Calculated properties

| Formula | Space group | Method | Mean atomic volume [Å^3/atom] | measured |
|---|---|---|---|---|
| Ag2Ti(BF4)F7 | P-4, #81 | r2SCAN+rVV10 | 13.4 | - |
| Cr2GaGe | P4/nmm, #129 | r²SCAN | 15.7 | - |
| Zr2Fe5SnB2 | P4/mbm, #127 | r²SCAN | 12.9 | - |
| Fe3Ge | Pm-3m, #221 | r²SCAN | 12.3 | Fe3Ge (P63/mmc): volume = 12.21 Å³/atom (diffraction) |